Sr5Ag in P4/mmm, no. 123, -1% biaxial strain in the (100) plane
functional: PET-MAD-S 1.6 (machine-learned potential)
volume: 45.6 Å³ per atom

TaNi5 in P4/mmm, no. 123
functional: r2SCAN
volume: 11.9 Å³ per atom

Au2InBi in P4/mmm, no. 123
functional: PET-MAD-S 1.6 (machine-learned potential)
volume: 24.4 Å³ per atom

PdPtCoTe6 in P312, no. 149
functional: PBEsol
volume: 23.3 Å³ per atom

MoCo3Si4 in R3, no. 146, -1.5% biaxial strain in the (10-10) plane
functional: r2SCAN
volume: 11.6 Å³ per atom

Zn2PbSe4 in I-42m
functional: ωB97X
volume: 26.9 Å³ per atom

PbSrBiSbO6 in F-43m, no. 216
functional: PBEsol
volume: 15.2 Å³ per atom

GaAl3P2As2 in C2, no. 5
functional: SevenNet-l3i5 (machine-learned potential)
volume: 22.0 Å³ per atom

wadsleyite (magnesium orthosilicate), at 20 GPa
functional: rigid-ion Morse (force field)
volume: 9.0 Å³ per atom
experiment: Mg2SiO4 (Imma) at ambient pressure: volume = 9.61 Å³/atom (diffraction)

CoCu2 in P-3m1, no. 164, +3% biaxial strain in the (0001) plane
functional: PET-OMat-S (machine-learned potential)
volume: 11.9 Å³ per atom

Mg2MoInO6 in R3, no. 146, +2% biaxial strain in the (0001) plane
functional: r2SCAN
volume: 11.3 Å³ per atom

PbZnSSe in Cm, no. 8
functional: MACE-MPA-0 (machine-learned potential)
volume: 27.4 Å³ per atom

Cs4K2SbP in P-6m2, no. 187, +2% uniaxial strain along [0001]
functional: PBEsol
volume: 44.9 Å³ per atom

Cu3BiTe4 in C2/m, no. 12
functional: r2SCAN
volume: 25.0 Å³ per atom

Pb4CGe3 in P3m1
functional: PBEsol
volume: 26.6 Å³ per atom

GdAgO2 in P63/mmc, no. 194
functional: SevenNet-l3i5 (machine-learned potential)
volume: 17.7 Å³ per atom